Compound	Space group	Theory	Result	expt.
α-CuInSe<sub>2</sub>	-	PBE0	calculated min. direct gap 1.44 eV	band gap 1.04 eV (chalcopyrite)
wittichenite BiCu<sub>3</sub>S<sub>3</sub>	-	HSE06, corrected for spin-orbit coupling	calculated min. direct gap 1.47 eV	BiCu3S3 (P212121): smallest direct gap 1.18 eV (film, 80 K, optical absorption onset)
C15 CaAl2	Fd-3m	optB88-vdW	shear modulus (isotropic average) 40.0 GPa; Young's modulus (isotropic average) 97.3 GPa; Poisson's ratio (polycrystalline average) 0.217; C11 112 GPa; C12 29.7 GPa; C13 29.7 GPa	Young's modulus 85.5 GPa (nanoindentation), C11 97 GPa
kesterite Cu2ZnGeS4	I-4	optB86b-vdW	lattice constant a 5.324 angstrom; lattice constant c 10.566 angstrom	a = 5.342, c = 10.51 Å (X-ray diffraction)
double perovskite Cs<sub>2</sub>NaFeCl<sub>6</sub>	Fm-3m	revPBE	formation enthalpy -1.47 eV/atom	-
EuIG (Eu<sub>3</sub>Fe<sub>5</sub>O<sub>12</sub>)	-	r2SCAN+U	bulk modulus B 153 GPa	bulk modulus 155 GPa (garnet, single crystal, 298 K, from single-crystal stiffnesses)
LaPO4	P21/c	r²SCAN	shear modulus (isotropic average) 53.8 GPa; Young's modulus (isotropic average) 140 GPa; C11 253 GPa; C12 74.6 GPa; C13 71.1 GPa; C44 47.0 GPa	shear modulus 58 GPa (polycrystal), Young's modulus 133 GPa (monazite)
zircon LuVO<sub>4</sub>	-	B3LYP	lattice constant a 7.085 angstrom; lattice constant c 6.268 angstrom	a = 7.023, c = 6.231 Å (powder XRD at ambient conditions)